Compound; Symmetry; Theory; Volume [A^3/atom]; experiment
ZrP2 (zirconium diphosphide); P4/nmm, tetragonal; r²SCAN; 16.9; ZrP2 (Pnma): volume 16.69 Å³/atom (diffraction)